Computed values

compound  space group  system  theory  remark  result  observed
Cr2NbMoN4  P3m1  +1.5% biaxial strain in the (0001) plane  DFT (PBE)  -  density of states within about 0.2 eV of the Fermi level 0.520 states/eV per atom  -
tetragonal Hg6S5Se  No. 115  in the Cd6S5Se lattice  DFT (PBEsol)  -  bulk modulus 67 GPa  -
trigonal Nb4S5Se3  No. 156  (0001) biaxial strain, ε∥ = +3%, ε⊥ = 0  GFN1-xTB (tight binding)  -  density of states within about 0.4 eV of the Fermi level 1.044 states/eV per atom; energy relative to the unstrained cell 11.21 meV/atom; mean in-plane stress, positive in tension 3.159 GPa  -
wurtzite MgTe  No. 186  [1-100] axis strained uniaxially by +3%  PET-OMAD-S (machine-learned potential)  -  volume 33.6 Å³/atom  unstrained MgTe (P63mc): volume 33.00 Å³/atom (diffraction)
trigonal TaW3S7Se  No. 156  +3% shear deformation between [1-100] and [0001]  optB88-vdW  -  density of states within about 0.4 eV of the Fermi level 0.177 states/eV per atom  -
chalcopyrite CuGaTe2  -  -  PBE+D3  doubtful: the gap is so narrow that the bands may be crossed or inverted  calculated band gap 0.12 eV  band gap 1.2 eV (chalcopyrite, 300 K)
orthorhombic PdNi7  No. 47  +1.5% (001) biaxial strain  SevenNet-0 (machine-learned potential)  -  energy relative to the unstrained cell 5.303 meV/atom; mean in-plane stress, positive in tension 4.893 GPa  -
trigonal SnSi5C6  No. 156  +1.2% (0001) biaxial strain  DFT (PBE)  -  mean electron effective mass 0.42 m_e  -
monoclinic Sc2InAlN4  No. 10  +3.6% shear deformation between [100] and [010]  SevenNet-l3i5 (machine-learned potential)  -  energy relative to the unstrained cell 4.261 meV/atom; shear stress 3.378 GPa  -
rhombohedral Ge7Si3  No. 160  -  SCAN  doubtful: it includes the strain energy of another functional's geometry  formation energy 0.02 eV/atom  -
B2 ScRu  -  [110] axis strained uniaxially by +3%  DFT (PBEsol)  -  density 7.542 g/cm³; mean distance to the nearest neighbour 2.715 Å; shortest distance from Ru to its first shell of neighbours 2.715 Å; longest distance from Ru to its first shell of neighbours 2.794 Å; mean transverse strain -0.958 %  unstrained ScRu (B2, Pm-3m): density 7.4 g/cm³
TiCoGe  P-62m  +1.5% biaxial strain in the (0001) plane, other dimensions held  DFT (PBE)  doubtful: the average over energy may be far from the value at the Fermi level itself, and can even change the other way  density of states within about 0.2 eV of the Fermi level 0.826 states/eV per atom; spin polarisation near the Fermi level 14.73 %  -
trigonal NaGe2  No. 164  in the SrGe2 lattice  DFT (PBEsol)  -  calculated band gap 0.00 eV  -
monoclinic HfTiO4  No. 7  -1% (010) biaxial strain  DFT (PBEsol)  doubtful  mean electron effective mass 3.02 m_e  -
orthorhombic SrTiO2Se  No. 25  -  DFT (PBEsol)  doubtful  mean electron effective mass 0.44 m_e  -
orthorhombic Ca2Ni4Ag3  No. 63  -  DFT (PBE)  -  volume 17.9 Å³/atom  -
monoclinic Hf2Zr3MoN6  No. 8  -1.5% (100) biaxial strain  DFT (PBE)  -  volume 11.4 Å³/atom  -
orthorhombic W2CoNi  No. 47  -  DFT (PBE)  -  density 15.17 g/cm³; mean distance to the nearest neighbour 2.647 Å; lattice constant a 2.671 Å; lattice constant b 3.727 Å; lattice constant c 5.336 Å; mean distance from the Co site to its 12 nearest neighbours 2.654 Å  -
tetragonal NaGaO2  No. 123  -  DFT (PBE)  -  formation energy -1.31 eV/atom  -
Mo2CoNiP2  P-62m  -  SevenNet-0 (machine-learned potential)  -  formation energy -0.64 eV/atom  -
monoclinic Bi2Sb2Se3STe2  No. 8  -  PBE+D3(BJ)  -  energy relative to the Pm order -1.711 meV/atom  -
B4N3P  P-6m2  -  PBE+D3(BJ)  -  lattice constant a 2.722 Å; lattice constant c 13.34 Å; density 2.256 g/cm³; mean distance to the nearest neighbour 1.571 Å  -
SnSi3  P3m1  -  GFN1-xTB (tight binding)  without LO-TO splitting  highest zone-center phonon frequency 446 cm-1  -
trigonal Mo2SeTe3  No. 156  [11-20] axis strained uniaxially by +1%  PBE+D3(BJ)  -  lattice constant a 3.444 Å; lattice constant c 13.43 Å; density 7.823 g/cm³; mean distance to the nearest neighbour 2.654 Å; shortest distance from Te to its first shell of neighbours 2.703 Å; longest distance from Te to its first shell of neighbours 2.722 Å  -
Ga4Se3S  P3m1  -2% biaxial strain in the (0001) plane  HSEsol  -  calculated band gap 1.95 eV  -
BaSrHf2O6  P4/mmm  -  DFT (PBEsol)  -  formation energy -3.48 eV/atom  -
tetragonal La2Ag2V3O10  No. 139  -  r2SCAN meta-GGA  -  largest spin moment on one atom 1.000 μB  -
monoclinic Nb3CrN4  No. 12  -  DFT (PBE)  not the ground state  net magnetic moment 0.31 μB/atom  -
tetragonal SnO  -  -  rev-vdW-DF2  -  volume 17.9 Å³/atom  volume 17.48 Å³/atom (diffraction)
monoclinic ZnSnO2  No. 6  in the CdSnO2 lattice  r²SCAN+rVV10  -  calculated band gap 0.92 eV  -
Ga3PAs2  I-4m2  on the lattice of In3PAs2  DFT (PBE)  doubtful  shear modulus (Hill average) 27.58 GPa; Young's modulus (Hill average) 54.07 GPa; elastic constant C11 55.49 GPa; elastic constant C12 -4.74 GPa; elastic constant C13 0.75 GPa; elastic constant C33 51.55 GPa  -
tetragonal TiSi2C3  No. 119  -2% (001) biaxial strain  DFT-LDA  -  energy relative to the unstrained cell 10.47 meV/atom; mean in-plane stress, positive in tension -7.502 GPa  -